Simulation summary

crystal & symmetry & functional & calculated band gap Eg [eV] & measured \\
\hline
Pt2Si3 & P6_3/mmc & PBEsol & 0.00 & - \\
Ge(SeO3)2 & P21/c & TASK & 5.45 & band gap 5.27 eV (powder, optical diffuse reflectance) \\
LiLa2FeO6 & R-3 & HSE06 & 2.82 & - \\
Rb2Se2O5 & P1 & DD-RSH-CAM with spin-orbit coupling & 7.32 & - \\